DFT results

GGA-PBE gives O6SW [P42_12] a m_e* of 0.97 m0. GGA-PBE predicts that ZrSiO4 [F-43m] has a m_e* of 0.67 m0. LDA predicts that Zn4SeS3 [P-43m] (at 15 GPa) has a volume per atom of 17.2 A^3/atom. PET-OMat-S (machine-learned potential) predicts that HgPbSeTe [Pmm2] has a volume per atom of 38.9 A^3/atom. GGA-PBEsol predicts that Ba2MoO6Ti [Fm-3m] has a density of states within about 0.2 eV of the Fermi energy of 0.347 states/eV per atom. PBE+D3 gives CsPbCl3 (caesium lead chloride) [Pnma] a theoretical minimum vertical band gap of 3.462 eV. GGA-PBE predicts that WCS [C2/m] has a density of states within about 0.2 eV of the Fermi energy of 0.421 states/eV per atom. LDA predicts that Al8Mn4Ti [I4/mmm] has a density of states within about 0.4 eV of the Fermi energy of 0.759 states/eV per atom. PET-OMat-S+D3(BJ) (machine-learned potential) predicts that CdO2Zn [P3m1] (+2% strain applied along the [0001] axis) has a strain energy E_s of 2.295 meV atom⁻¹ and a uniaxial stress σ (positive in tension) of 2.588 GPa. Experiment gives ZrO2 (P42/nmc) a volume of 11.16 Å³/atom (diffraction). WC predicts that t-zirconium(IV) oxide has a volume per atom of 11.1 A^3/atom. GGA-PBE gives Cl5Li2Lu [I4/m] (in the Li2BiCl5 lattice) a theoretical band gap of 4.95 eV. RPBE predicts that CrMoN3Ti [P3m1] (in the CrTiZrN3 lattice) has a net magnetization of 0.45 μB per atom.